Computed values

chalcopyrite copper indium sulfide | r²SCAN | average volume per atom 21 Å³/atom [experiment: volume = 21.22 Å³/atom (diffraction)]